First-principles data

crystal; symmetry; case; experiment; theory; remark; result
Mg2SnSiO6; R3; uniaxial strain ε = +1.2% along [0001]; -; PBE; -; V/N 10.4 Å³/atom
HfSnCl6; P312; at 3 GPa; -; PBE+D3(BJ); -; V/N 25.4 Å³/atom
TaSiC2; R3m; -; -; PBEsol; -; V/N 12.1 Å³/atom
HfCl4; P2/c; +1.5% biaxial strain in the (001) plane; -; PBE0@PBE; -; calculated Eg (direct) 6.280 eV
Pt2GeSi; Pmc21; uniaxial [001] strain of +2.4%, laterally clamped; -; PET-MAD-S 1.6 (machine-learned potential); -; "strain-induced change in total energy 5.553 meV/atom; uniaxial stress σ (positive in tension) 4.575 GPa"
Mo2SSe2Te; P3m1; P3m1 configuration, 27% heteroatomic pairs; -; rev-vdW-DF2; -; energy relative to the P3m1 ordering with 8% unlike pairs 2.533 meV/atom
BaZnF4; R-3m; under an applied pressure of 15 GPa; BaZnF4 (Cmc21) at ambient pressure: volume = 14.85 Å³/atom (295 K, diffraction); PBEsol; -; V/N 12.1 Å³/atom
wurtzite CdTe; P63mc; at 1 GPa; -; PBE; -; volume change -2.619 %
Fe2AsCl; P-6m2; -; -; PBE; -; calculated energy gap 0.00 eV
WCrB8; C2/m; -; -; MACE-MPA-0 (machine-learned potential); -; B0 304 GPa
rhombohedral Sb; -; (0001)-plane biaxial strain: -0.5%; -; LDA+SOC; doubtful; electronic DOS in a window of about ±0.2 eV centered on the Fermi energy 0.074 states/eV per atom
SbIn3O6; R3; -; -; PBEsol; -; calculated energy gap 1.32 eV
MgZnW2O8; P2; -; -; PET-OMAD-S (machine-learned potential); without LO-TO splitting; top zone-centre optical mode 887 1/cm
CaZnO2; R3m; -; -; PBEsol; -; effective mass of electrons 0.26 m_e
HfV4N5; Immm; -; -; GFN1-xTB (tight binding); without LO-TO splitting; top zone-centre optical mode 709 1/cm
ZrMoIr2Si2; Pmc21; under an applied pressure of 2 GPa; -; r²SCAN; -; "maximum distance from Zr to its first-shell neighbors 3.409 Å; volume change -0.806 %"